{"compound": "SrNiSn2Si", "space_group": "No. 107", "method": "MS1", "V/N [Å^3/atom]": 21.9}
{"compound": "TiSn2SSe5", "space_group": "No. 156", "method": "rVV10", "remark": "doubtful: differences from other cells or methods may come from unequal k-meshes, smearings or other settings", "lowest ω_opt(Γ) (< 0 if imaginary) [1/cm]": 20.01}
{"compound": "VCo3Al2", "space_group": "No. 123", "method": "r2SCAN", "V/N [Å^3/atom]": 11.6}
{"compound": "Hf2CrMn2Fe", "space_group": "No. 12", "method": "r2SCAN+rVV10", "remark": "doubtful", "magnetic moment [Bohr magnetons per atom]": 0.65}
{"compound": "Ge2SSeTe2", "space_group": "P3m1", "method": "rVV10", "calculated density [g/cc]": 5.501, "mean nearest-neighbor separation [Å]": 2.744, "a-axis length [Å]": 3.630, "unit-cell parameter c [Å]": 13.53, "average Ge-site bond length (first coordination sphere) [Å]": 2.735}
{"compound": "Ti2ZrVGe2", "space_group": "No. 115", "system": "biaxial ε∥ = -0.5%, (001) plane", "method": "HSEsol", "computed VBM–CBM gap [eV]": 0.00}
{"compound": "MgScV2N", "space_group": "No. 123", "method": "MS-PBEl", "ΔHf [eV per atom]": -0.41}
{"compound": "ZrTa2AlC2", "space_group": "P63/mmc", "method": "LDA", "computed VBM–CBM gap [eV]": 0.00}
{"compound": "HfZr2Al", "space_group": "No. 123", "method": "HSE06", "V/N [Å^3/atom]": 20.7}
{"compound": "SrCaPt2Cd", "space_group": "No. 44", "method": "PBEsol", "density of states within about 0.2 eV of the Fermi energy [states/eV per atom]": 0.433, "G_VRH [GPa]": 30.19, "polycrystalline Young's modulus (Hill) [GPa]": 80.11, "νH": 0.327, "polycrystalline longitudinal elastic wave velocity vl [km/s]": 3.588, "polycrystalline transverse sound velocity [km/s]": 1.820}
{"compound": "2H-WS2", "space_group": "P63/mmc", "system": "at 2 GPa", "method": "rev-vdW-DF2", "remark": "without LO-TO splitting", "highest optical phonon frequency at Γ [1/cm]": 437, "experiment": "WS2 (P63/mmc): highest zone-centre phonon 438 cm⁻¹ (at 300 K, by infrared reflectance, on a pressed pellet)"}
{"compound": "LiScPtSi", "space_group": "F-43m", "system": "-2% biaxial strain in the (001) plane", "method": "r2SCAN", "energy relative to the unstrained structure [meV per atom]": 7.158, "mean biaxial stress (tension positive) [GPa]": -3.771}